Simulation summary

## Hf3ZrN in Cm, (001) surface
r2SCAN meta-GGA results
r2SCAN-calculated energy of nondissociative adsorption of H2: -0.47 eV

## orthorhombic Er2Cu3In5 in Cmc21, (010) slab
r2SCAN meta-GGA results
remark: on (010), next to Er and In
Ea(H2(g) dissociative adsorption, r2SCAN): 0.524 eV
DFT-r2SCAN reaction barrier for H2 dissociation from the adsorbed molecular precursor: 0.64 eV
transition-state (TS) energy for H2 splitting at the r2SCAN level: 0.52 eV
r2SCAN energy of H2 fragments coadsorbed on neighboring sites: 0.01 eV

## cubic PdP4F12 in I-43m
r²SCAN+rVV10 results
rigidity modulus: 7 GPa
Young's modulus of elasticity: 18 GPa

## PbFCl-type LaSeF in P4/nmm
r2SCAN meta-GGA results
formation energy per atom: -3.35 eV/atom

## cubic Ca4AgIn12 in Im-3m
r2SCAN meta-GGA results
formation energy per atom: -0.38 eV/atom

## tetragonal Ti2NbPd in P4/mmm, (001) slab
r2SCAN meta-GGA results
surface energy γ: 1.90 J m-2

## trigonal Co2AlSi2 in P-3m1, bismuth dissolved at low concentration
r2SCAN meta-GGA results
solution energy of Bi: 3.20 eV
heat of solution of bismuth at its solubility limit: 3.20 eV
change in crystal volume on incorporating a single bismuth impurity: 14.1 Å3

## Dy5Bi4Te in I4/m
r2SCAN meta-GGA results
crystal density: 9.57 g/cm³
signed distance to the hull of all other phases (positive above): 0 meV atom⁻¹
total DOS at the Fermi energy: 0.23 per eV per atom

## Bi2O2Se in I4/mmm, (001) surface
r²SCAN+rVV10 results
surface energy γ: 0.67 J m-2

## monoclinic Li2Fe(SO4)2
r²SCAN+U results
maximum local moment m_max: 3.52 Bohr magnetons
magnetisation μ0M: 0.00 T
min(E_non-FM) − EFM: -3 meV per magnetic atom
lab value: ordered moment 3.23 μB (for Fe, 1.85 K, neutron powder diffraction)

## monoclinic TiTeSe in P21/m
r²SCAN+rVV10 results
atomic volume: 25.3 Å3/atom

## NbPd2Pt in I4/mmm, (001) surface
r2SCAN meta-GGA results
surface energy γ: 2.08 J m-2

## orthorhombic CsSmCdTe3 in Cmcm
r²SCAN+rVV10 results
remark: 4f moments left out
magnetic moment per atom: 0.00 μ_B/atom

## tetragonal PZT 75/25 (Pb4Zr3TiO12) in I4mm, antisite Ti on the Pb sublattice
r²SCAN, against HSE06's band edges results
deepest defect energy level (above the VBM or below the CBM, whichever is closer): 0.82 eV

## monoclinic RhAlSi in P21/m, (010) slab
r2SCAN meta-GGA results
surface energy γ: 1.34 J m-2

## tetragonal In5Bi2Sb in I4/mcm, no spin
r²SCAN+rVV10 results
formation energy per atom: 0.03 eV/atom

## TaVNi in Amm2, (013) surface, no spin
r2SCAN meta-GGA results
surface energy γ: 2.86 J m-2

## Ba7SrNi8F32 in P1
r²SCAN+U results
atomic volume: 14.4 Å3/atom

## orthorhombic Ti6NbRh5 in Immm, (001) slab
r2SCAN meta-GGA results
surface energy γ: 2.01 J m-2

## BaCdO2 in Pnma
r2SCAN meta-GGA results
magnetic moment per atom: 0.00 μ_B/atom

## tetragonal Cd5Te4S in I-4
DD-r²SCANH with spin-orbit coupling results
calculated band gap: 1.66 eV

## orthorhombic Y6GaS4 in Cmcm, (013) slab
DFT (PBEsol) results
surface energy γ: 1.12 J m-2

## monoclinic La3Ga4Ge4 in P2/m
r²SCAN+rVV10 results
atomic volume: 23.2 Å3/atom

## trigonal Sc6Ni2Pd in P-3m1
r2SCAN meta-GGA results
mean specific surface energy of the Wulff polyhedron: 1.43 J m-2
area fraction of the dominant facet family in the Wulff shape: 29 %
flatness of the Wulff polyhedron: 1
particle elongation (Gibbs–Wulff construction): 1.01
sphericity of the Wulff shape: 0.96
E_form (5 nm NP): -0.231 eV/atom